First-principles data

We ran SevenNet-0 (machine-learned potential) on a neutral Ru monovacancy in hexagonal Mo₃Ru₂Ni [P-6m2, no. 187] (54-atom cell, μi = μi(pure element)) and found that its E_f is 2.29 eV.
We ran AM05 on neutral antisite In on the Sn sublattice in orthorhombic Cu₄In₃Sn [Pmm2, no. 25] (32-atom cell, μi = μi(pure element)) (remark: doubtful: it includes the strain energy of another functional's geometry) and found that its E_f is 0.11 eV.
When trigonal Sr₃Pb₂Nb₄O₁₅ [P3m1, no. 156] is calculated with r2SCAN, the CBM effective mass is 0.89 mₑ.
We ran rMS-RPBEl on tetragonal ordered Cd₀.₇₅Zn₀.₂₅Se [I-42m, no. 121] and found that its formation energy is -0.57 eV/atom.
When trigonal KLiHgF₆ [P312, no. 149] is calculated with PBEsol, the volume per atom is 16.2 Å³/atom.
When monoclinic Au₉Sn(010) surface [C2/m, no. 12] (slab thickness = 8.3 Å) is calculated with GAM, the DOS near EF (about ±0.2 eV) is 0.316 states/eV per atom.
When monoclinic Mo₂ReS₅Te [Cm, no. 8] is calculated with vdW-DF-C09, the DOS near EF (about ±0.2 eV) is 0.399 states/eV per atom.
We ran GW (G₀W₀@r2SCAN) on trigonal La₅YO₉ [P31m, no. 157] and found that its computed maximum gap around the Fermi energy is 5.449 eV and its computed HOMO-LUMO energy gap ΔEHL is 5.449 eV.
We ran HSE06 on vacancy-ordered double perovskite cesium hexabromotellurate(111) surface (slab thickness = 6.3 Å) and found that its ⟨dNN⟩ is 2.941 Å, its separation of the film's two opposite outermost atomic planes is 3.117 Å and its shortest nearest-neighbor distance is 2.708 Å.
When a (10-10) film of Rh2In2Sn (about 8 Å thick (on the ordered crystal's own axes)) is calculated with PBEsol, the unit-cell parameter a is 4.438 Å, the b lattice parameter is 5.524 Å, the ⟨dNN⟩ is 2.642 Å and the vertical distance between the top and bottom atoms is 6.358 Å.
We ran r2SCAN on Hf at the Zr position in tetragonal ZrTi₂AgN [P4/mmm, no. 123] (25% Hf doping) and found that its DOS near EF (about ±0.4 eV) is 0.726 states/eV per atom.
We ran optPBE-vdW on trigonal Ti₂SnO₆(11-20) surface [P-31m, no. 162] (slab thickness = 10.0 Å) and found that its computed band gap is 2.33 eV.
We ran vdW-DF on tetragonal AgCu₂I₄ [P-42m, no. 111] and found that its DOS near EF (about ±0.4 eV) is 0.792 states/eV per atom.
We ran r2SCAN+D3(BJ) on AgCu2PS4 [Pmn21] (remark: doubtful: it includes the strain energy of another functional's geometry) and found that its formation energy is -0.37 eV/atom.
When Mo3RuGe4 [R3] is calculated with PBEsol, the DOS near EF (about ±0.4 eV) is 0.739 states/eV per atom and the mixing energy relative to RuGe and MoGe in the P213 structure is 17.75 meV atom⁻¹.
We ran HSEsol on Y substituting for Lu in CsLuTe2 [P63/mmc] (1 in 8) and found that its computed maximum gap around the Fermi energy is 1.891 eV and its computed HOMO-LUMO energy gap ΔEHL is 1.891 eV.
When a neutral Cu vacancy in CuSeO4 [C2/c] (36-atom cell, from the pure elements) is calculated with HSE06 (remark: doubtful: it includes the strain energy of another functional's geometry), the E_f is 6.28 eV.
When a neutral Ru monovacancy in orthorhombic Ta₂Ru [Cmcm, no. 63] (36-atom host supercell, Ru-rich regime) is calculated with PBEsol, the E_f is 2.53 eV.
When monoclinic Ba₂Ir₂SO₃ [Pm, no. 6] is calculated with r2SCAN (remark: doubtful: the cell and its end members may not have kept one structure), the mixing energy relative to BaIrO₂ and BaIrS₂ in the Cmcm structure is 79.72 meV atom⁻¹.
When a neutral Ir monovacancy in orthorhombic SrIrIn₆ [Pmma, no. 51] (32-atom cell, μi = μi(pure element)) is calculated with r2SCAN+SOC (remark: doubtful: it includes the strain energy of another functional's geometry), the E_f is 1.41 eV.
We ran PBEsol on RuPt2Ni2Al5 [P4mm] and found that its formation energy is -0.80 eV/atom.
We ran HSE06 on Co at the Te position (site 2 of 5) in rhombohedral Ga₇Te₁₀ [R32, no. 155] (1 out of 20) and found that its computed maximum gap around the Fermi energy is 0.927 eV, its computed HOMO-LUMO energy gap ΔEHL is 0.927 eV, its total spin magnetic moment of the cell is 1 Bohr magnetons and its largest local magnetic moment (spin contribution) is 1.490 Bohr magnetons.
When tetragonal Sc₆RuCo(100) surface [I4/mmm, no. 139] (slab thickness = 4.4 Å) is calculated with MACE-MPA-0 (machine-learned potential), the surface energy per unit area is 1.06 J/m^2.
When orthorhombic titanium monosilicide(100) surface [Cmmm, no. 65] (slab thickness = 5.4 Å) is calculated with HSE06 (remark: doubtful: it includes the strain energy of another functional's geometry), the surface energy per unit area is 1.73 J/m^2.
As measured, bulk ScVO4 (I41/amd) has an optical gap of 3.49 eV (77 K, lowest band of the luminescence excitation spectrum). We ran r2SCAN on the (001) surface of scheelite-type ScVO4 [I41/a] (13.2 Å film) and found that its computed direct gap Eg,dir is 2.772 eV.
When the (100) surface of ScCoFeGe2 [I-4m2] (5.8 Å film) is calculated with r2SCAN (remark: doubtful: the cell isn't fully relaxed), the surface energy per unit area is 1.74 J/m^2.
When rhombohedral LuGaO₃ [R-3c, no. 167] is calculated with r2SCAN, the CBM effective mass is 0.40 mₑ.
When monoclinic Pt₂GeSi₂(010) surface [P2₁/m, no. 11] (slab thickness = 7.2 Å) is calculated with r2SCAN (remark: doubtful: it includes the strain energy of another functional's geometry), the surface energy per unit area is 1.44 J/m^2.
When rhombohedral RuCo₇Si₈ [R3, no. 146] is calculated with PBEsol, the DOS near EF (about ±0.4 eV) is 0.549 states/eV per atom.
When tetragonal Sc₅CoAg₄(101) surface [P4/mmm, no. 123] (slab thickness = 9.6 Å) is calculated with HSE06, the work function Φ is 3.51 eV.
When Bi at the Se position (site 4 of 4) in trigonal MgZn₂Se₂Te [P3m1, no. 156] (1 out of 12) is calculated with r2SCAN, the unit-cell parameter a is 4.186 Å, the c lattice constant is 20.84 Å, the average nearest-neighbor distance at the 4-coordinate dopant site is 2.720 Å and the relative variation of the volume per atom is 1.655 %.
When Sn at the Bi position in tetragonal Ba₂Bi [I4/mmm, no. 139] (10% Sn doping) is calculated with PBEsol, the DOS near EF (about ±0.4 eV) is 0.598 states/eV per atom.